Compound  Space group  Case  Method  Remark  Result  observed
CsScO2  R-3m  -  hybrid DFT (HSE06)  -  calculated band gap 3.6 eV  -
Lu2LiCCl2  P-3m1  -  DFT (r2SCAN)  -  calculated band gap 0.0 eV  -
NiLaSb  P63/mmc  (10-12)-oriented surface, no spin  r2SCAN+rVV10  -  γ_surf 1.1 J/m2  -
CoCaGe  Pnma  -  DFT (r2SCAN)  -  net magnetization 0.0 μB/atom  -
TlMgP3O9  P-6c2  -  DD-r2SCANH with spin-orbit coupling  -  calculated band gap 6.9 eV  -
Ag2Pd5Lu6Na2  I4/mmm  -  r2SCAN+rVV10  -  volumetric mass density 9.60 g/cm³; atomization energy per atom 4.54 eV atom⁻¹; DOS at the Fermi level 0.483 per eV per atom  -
Be71Ag  P-62m  -  DFT-PBEsol  -  atomic volume 8 Å³ per atom  -
Ti6Sn5  P63/mmc  -  DFT (LDA)  -  net magnetization 0.0 μB/atom  -
GeO  P21/c  -  DFT (r2SCAN)  -  E_f -1.2 eV atom⁻¹  GeO (phase not stated): formation enthalpy -261.9 kJ/mol (298 K)
tetragonal WSi2  I4/mmm  -  DFT (r2SCAN)  -  atomic volume 13 Å³ per atom  volume 13.48 Å³/atom (diffraction)
Mg4SmCa2Ge4  Immm  -  DFT (r2SCAN)  -  atomic volume 22 Å³ per atom  -
PbMg2SnO6  R-3  -  hybrid DFT (HSE06)  -  calculated band gap 3.1 eV  -
BeTe  F-43m  (110)-oriented surface  r2SCAN+rVV10  -  γ_surf 0.6 J/m2  -
AlRu2La2  Immm  (112)-oriented surface  DFT (r2SCAN)  -  work function Φ 3.1 eV  -
HfO2: polar orthorhombic HfO2 with 1 Si, 1 Y and 1 H added, and 2 Hf removed, structure af5ab6  -  -  Ours   (PBEsol)  -  total energy change from the initial state -0.25 eV  -
GdIBr2  C2/m  -  r2SCAN+rVV10  -  net magnetization 0.0 μB/atom  -
Ti3N2  I4/mmm  -  DFT (r2SCAN)  -  volumetric mass density 5.09 g/cm³; E_hull (compound itself excluded from the hull) 45 meV atom⁻¹; atomization energy per atom 6.36 eV atom⁻¹; DOS at the Fermi level 0.39 per eV per atom  -
SrSiAs2  I-42d  -  hybrid DFT (HSE06)  -  calculated band gap 1.4 eV  -
NdPdSb  P63/mmc  -  DFT (r2SCAN)  4f moments left out  net magnetization 0.0 μB/atom  -
ReSc  Pm-3m  -  DFT-PBE  -  E_f 0.2 eV atom⁻¹  -
HfZnS3  Pnma  -  DFT (r2SCAN)  -  volumetric mass density 4.97 g/cm³; E_hull (compound itself excluded from the hull) 77 meV atom⁻¹; atomization energy per atom 4.74 eV atom⁻¹  -
CdLi2Cl4  Imma  (101)-oriented surface  r2SCAN+rVV10  -  IE (semilocal DFT) 7.20 eV; electron affinity (semilocal DFT) 2.83 eV  -
Fe4U3Ge4  Immm  -  DFT (r2SCAN)  -  volumetric mass density 10.49 g/cm³; E_hull (compound itself excluded from the hull) 8 meV atom⁻¹; atomization energy per atom 4.88 eV atom⁻¹; DOS at the Fermi level 0.88 per eV per atom  -
V2MgBaNa2O8  P-3m1  -  DD-r2SCANH with spin-orbit coupling  -  Eg^dir − Eg (DD-r2SCANH) 0.02 eV  -
CuErBaSe3  Cmcm  -  DFT (r2SCAN)  -  E_f -1.8 eV atom⁻¹  -
ZnSn(BO3)2  R-3  -  DFT (r2SCAN)  -  net magnetization 0.0 μB/atom  -
AlN host cell + 1 Ge − 1 Al − 2 N (total charge −1, geometry 227707)  -  -  Ours   (PBEsol)  -  total energy change from the initial state -1.69 eV  -
ZnMgO2  C2/m  -  DFT (r2SCAN)  -  atomic volume 9 Å³ per atom  -
Rh5Te  P4/nmm  -  DFT (r2SCAN)  -  calculated band gap 0.0 eV  -
GaP with 2×10¹⁶ cm⁻³ Mg at +0.43% strain  -  -  VASP (PBEsol)  the next with an even envelope  spacing to the next energy level 22.5 meV  -
Cu2O, doped with 10^15 cm⁻³ Mg, grown at 1100 °C with anion share 1 and 10^−2 bar of hydrogen, annealed at 775 °C  -  -  VASP (PBEsol)  hydrogen from H2 or its compound with the anion, whichever gives it the lower chemical potential  base-10 logarithm of the hole concentration per cm³ 20.81  -
Ni3Sc  Pmmn  -  DFT (r2SCAN)  -  atomic volume 13 Å³ per atom  -